Simulation summary

We ran DFT-PBEsol on SnS (Pnma) (-3% biaxial strain in the (100) plane) and found that its computed band gap is 0.00 eV. Experiment gives unstrained SnS (alpha-SnS, orthorhombic Pnma) a band gap of 1.05 eV.

We ran DFT-HSE06 on beta-lutetium disilicate and found that its computed band gap is 6.56 eV. In experiments on it, the optical gap is 7.15 eV (10 K, exciton peak in synchrotron VUV luminescence excitation).

We ran GW (G0W0@LDA) on rock-salt lead(II) selenide and found that its computed band gap is 0.60 eV. When it is measured, the band gap is 0.18 eV (rocksalt, 82 K, optical absorption).

We ran HSE06@PBE on Na4Mg2SeS3 (Fmm2, orthorhombic) and found that its computed band gap is 3.60 eV.

When Zr2Nb3C2N3 (I4mm, tetragonal) (+3% equibiaxial strain in (100)) is calculated with RPBE, the computed band gap is 0.00 eV.

We ran DFT-PBEsol on nickel disilicide (P-3m1, trigonal) (in the NiAl2 lattice) and found that its computed band gap is 0.00 eV.

We ran PBE0 on wurtzite lithium fluoride and found that its computed band gap is 10.74 eV. In the lab, LiF (Fm-3m) shows a band gap of 14.2 eV (bulk).

We ran GW (G0W0@PBE) on Ge3Si5 (Pmm2) (+1% biaxial strain in the (001) plane) (remark: doubtful: the step to a band edge, which was taken from another method's bands, may not hold here) and found that its computed band gap is 0.68 eV.